Computed values

P₃PbSbSiZn₂ [P1]; r²SCAN+rVV10; formation energy -0.12 eV/atom
Ba2CuZn [R3m], at 4.5 GPa; r²SCAN+D3(BJ); volume per atom 26.7 A^3/atom
trilithium tantalate [C2/m], under biaxial strain of -2% in the (001) plane; HSE06 hybrid DFT; calculated bandgap 3.84 eV; vs expt.: unstrained Li3TaO4 (alloy, Fm-3m): band gap = 4.65 eV
Al2CS [I-42d]; optB88-vdW; me* 0.33 m0
CaBiSbTiO6 [R3]; r2SCAN meta-GGA; volume per atom 14.5 A^3/atom
Ga₂HfMgO₆ [R3]; DFT-LDA; calculated minimum direct band gap 3.705 eV
InRh₃ [I4/mmm]; r2SCAN meta-GGA; calculated density 11.67 g/cm3; avg. NN distance rNN 2.760 angstrom; lattice parameter a 3.955 angstrom; c lattice constant 7.704 angstrom; average distance from the Rh site to its 12 nearest neighbors 2.773 angstrom
SbP3O4F4 [P1]; rVV10; volume per atom 16.1 A^3/atom